How well do first-principles methods describe MnH2C6O4S (C2/c)?

Volume
- calculated, r²SCAN+rVV10: 12.12 Å³/atom
- expt.: 12.57 Å³/atom (296 K, diffraction)